Computed values

HSE06+D3(BJ) run on HfZr4Se10 in C2/m, P substituting for Se (site 3 of 5), 1 in 30 finished: calculated maximum gap around the Fermi energy = 0.846 eV, calculated energy gap between occupied and unoccupied states = 0.000 eV
mBEEF run on Sr3SeTe2 in No. 71, (001) slab, d_slab = 13.8 Å (remark: doubtful: it includes the strain energy of another functional's geometry) finished: surface energy = 0.56 J/m2
vdW-DF3-opt2 run on CaCuSn in No. 189, (10-10) slab, d_slab = 6.4 Å finished: mean density of states in a window of roughly ±0.2 eV centred on E_F = 0.674 states/eV per atom
r2SCAN run on BaMoO4 in No. 11, (001) slab, d_slab = 22.4 Å finished: ionization potential (IP) = 5.93 eV
rev-vdW-DF2 run on LaPdZn2Si in No. 44, (010) slab, d_slab = 8.6 Å finished: work function φ = 3.73 eV
HSE06 run on NaCa2NTe in No. 12 (remark: doubtful: a label or description may not fit the structure that was computed) finished: a-axis length = 6.830 Å, lattice constant b = 6.828 Å
r²SCAN+SOC run on RhPt2B in No. 59, (100) slab, d_slab = 6.9 Å (remark: doubtful: it includes the strain energy of another functional's geometry) finished: surface energy = 2.21 J/m2
PBEsol run on Al7P4As3 in No. 8, carbon atom occupying an arsenic lattice site (site 1 of 3), 1 in every 6 substituted finished: calculated maximum gap around the Fermi energy = 1.086 eV, calculated energy gap between occupied and unoccupied states = 0.000 eV
LDA run on RbKCaH4 in No. 107 finished: calculated band gap E_g = 3.15 eV
r2SCAN run on NbMo3 in No. 123, tin atom occupying a niobium lattice site, 1 in every 8 substituted finished: mean density of states in a window of roughly ±0.4 eV centred on E_F = 0.589 states/eV per atom
HSE06 run on NbMoCN in No. 187, neutral missing molybdenum atom, supercell size: 32 atoms finished: mean density of states in a window of roughly ±0.4 eV centred on E_F = 0.319 states/eV per atom
HSE06 run on SrGeF in No. 166, (11-20) slab, d_slab = 8.1 Å finished: calculated smallest valence-to-conduction band gap at the same k-point = 0.791 eV
LAK run on MgBe2P2 in No. 164 (remark: doubtful: it includes the strain energy of another functional's geometry) finished: formation enthalpy = -0.51 eV atom⁻¹
r2SCAN run on Cr3GaTiSe8 in No. 160, neutral gallium self-interstitial, relative to the pure elements, supercell of 26 atoms finished: formation enthalpy = 1.14 eV
SevenNet-l3i5 (machine-learned potential) run on La4B2O3N2 in Cm finished: G_VRH = 47.42 GPa, VRH-averaged elastic modulus E = 126.4 GPa, highest Γ-point phonon frequency of the simulation cell = 996.7 cm^-1, ΔH_mix relative to La4B2N5 (C2/m) and La4B2O5 (C2/m) = -68.27 meV/atom, isotropic Poisson ratio (VRH) = 0.333, longitudinal sound velocity v_l (polycrystalline) = 5.287 km s⁻¹
HSE06 run on Hg2Zn3Se5 in No. 8, tellurium atom occupying a selenium lattice site (site 2 of 5), 1 in every 15 substituted finished: calculated maximum gap around the Fermi energy = 1.113 eV, calculated energy gap between occupied and unoccupied states = 1.113 eV
HSE06 run on Rb2LiCrI6 in No. 164 finished: largest local magnetic moment (spin contribution) = 3.282 Bohr magnetons
r2SCAN run on V2GaC in No. 194, fluorine atom occupying a carbon lattice site, 1 in every 8 substituted finished: mean density of states in a window of roughly ±0.4 eV centred on E_F = 0.602 states/eV per atom
r²SCAN+D3(BJ) run on HfZr2S6 in No. 162, two-dimensional structure, 3 layers thick finished: cleavage energy E_cl = 0.35 J/m2
PET-OMat-S (machine-learned potential) run on MgPt6Pd in Fm-3m, Al substituting for Mg, 1 in 4 finished: substitution energy E_sub = -0.22 eV
HSE06 run on Ca4Au5Si3 in No. 8, neutral missing calcium atom (next to 6 Au, 4 Ca and 6 Si), relative to the pure elements, supercell of 36 atoms (remark: doubtful: it includes the strain energy of another functional's geometry) finished: formation enthalpy = 2.76 eV
r2SCAN run on V4C3 in No. 65 finished: a-axis length = 5.758 Å, lattice constant b = 8.237 Å, c-axis lattice parameter = 2.911 Å
MACE-MPA-0 (machine-learned potential) run on HfZrO3 in No. 12 finished: formation enthalpy = -2.98 eV atom⁻¹
PBEsol run on Sc2SbTe in R-3m, Mo substituting for Sc, 1 in 14 finished: mean density of states in a window of roughly ±0.4 eV centred on E_F = 0.533 states/eV per atom
PBEsol+DMFT run on MnNiZn6 in No. 123 finished: maximum PM-phase persistent d-shell moment = 2.704 Bohr magnetons, largest instantaneous d-shell moment m_inst = 2.994 Bohr magnetons
HSE06 run on Li3N in No. 191, carbon atom occupying a nitrogen lattice site, 1 in every 8 substituted finished: calculated maximum gap around the Fermi energy = 0.736 eV, calculated energy gap between occupied and unoccupied states = 0.000 eV, cell spin magnetic moment = 1 Bohr magnetons, largest local magnetic moment (spin contribution) = 0.462 Bohr magnetons; vs expt.: undoped Li3N (hexagonal alpha-Li3N, P6/mmm): band gap = 2.18 eV (single crystal, optical measurement)
rMGGAC run on VCr in Imma finished: mean density of states in a window of roughly ±0.2 eV centred on E_F = 0.818 states/eV per atom, Fermi-surface average of v_F = 3.912 10⁵ m/s
r²SCAN+SOC run on CaPd2Ag4 in No. 139, neutral missing palladium atom, supercell size: 28 atoms finished: mean density of states in a window of roughly ±0.4 eV centred on E_F = 0.315 states/eV per atom
LDA run on In6AlSb7 in No. 8, lead atom occupying an indium lattice site (site 4 of 6), 1 in every 18 substituted (remark: doubtful) finished: cell spin magnetic moment = 0.242 Bohr magnetons, largest local magnetic moment (spin contribution) = 0.045 Bohr magnetons
HSE06 run on LiSnBr3, neutral missing tin atom in a sheet, supercell size: 20 atoms (remark: doubtful) finished: ionization potential (IP) = 6.87 eV
PBEsol run on ZrNbCN in Pmm2, neutral Zr vacancy (next to 2 C and 4 N), 32-atom cell finished: mean density of states in a window of roughly ±0.4 eV centred on E_F = 0.332 states/eV per atom
HISS run on LaCoGe2 in Cmcm, (001) surface, 6.3 Å film (remark: doubtful: it includes the strain energy of another functional's geometry) finished: surface energy = 1.33 J/m2